DFT results

At the PET-MAD-S 1.6+D3(BJ) (machine-learned potential) level, ordered Ge0.5Si0.5O2 (space group Cmmm) (biaxially strained by +2% in the (100) plane) shows a strain energy of 14.32 meV/atom and a mean in-plane stress σ∥ (positive = tensile) of 12.97 GPa.
Measurements on HgNO3 (P21) find a volume of 15.12 Å³/atom (diffraction). According to r2SCAN, HgNO3 (mercury(I) nitrate) (space group R3m) has a volume of 14 Å3/atom.
According to SevenNet-l3i5+D3(BJ) (machine-learned potential), ordered Ge0.5Si0.5S2 (space group P-4m2) has a volume of 22 Å3/atom.
At the PBEsol level, ordered ZnS0.625Se0.375 (space group P3m1) (uniaxial [1-100] strain of -2%) shows an effective mass of electrons of 0.14 mₑ.
At the LAK level, Zr5C2P3 (space group R-3m) shows an electronic density of states near the Fermi level (within about 0.2 eV) of 0.240 states/eV per atom.
According to PBEsol, Pt2PdNiSi4 (space group Pm) (+2% biaxial strain in (100), no Poisson relaxation) has an electronic density of states near the Fermi level (within about 0.2 eV) of 0.305 states/eV per atom, a strain energy of 13.95 meV/atom and a mean in-plane stress σ∥ (positive = tensile) of 7.437 GPa.
At the PBEsol level, monoclinic NaOH (space group P21/m) (+1.5% biaxial strain in the (010) plane) (remark: doubtful) shows a hole effective mass (harmonic mean over directions) of 1.295 mₑ.
According to PBE, ZnSnF6 (zinc hexafluorostannate) (space group Pm) (biaxially strained by -1.5% in the (100) plane) has a unit-cell parameter a of 4.213 Å, a b-axis length of 5.602 Å, a cell length c of 4.974 Å, a mass density of 4.619 g/cm^3, a ⟨dNN⟩ of 1.949 Å and a shortest bond length from Zn to its first coordination sphere of 1.839 Å.
According to MACE-MPA-0 (machine-learned potential), ordered Mo0.375W0.625N (space group C2/m) (uniaxial [001] strain of +1.2%) has a strain energy of 3.846 meV/atom and a uniaxial stress (+ tensile, − compressive) of 10.29 GPa.
According to AM05, KLaC2O6 (space group Cm) (+3% biaxial strain in the (001) plane) has a volume of 14 Å3/atom.
According to r2SCAN, KNbF3 (space group Pm-3m) (at 12 GPa) has an electronic density of states near the Fermi level (within about 0.2 eV) of 0.983 states/eV per atom.
At the HSE06 level, CaBi2SnO6 (space group R-3) (-0.75% biaxial strain in the (0001) plane) shows a calculated Eg (direct) of 3.901 eV.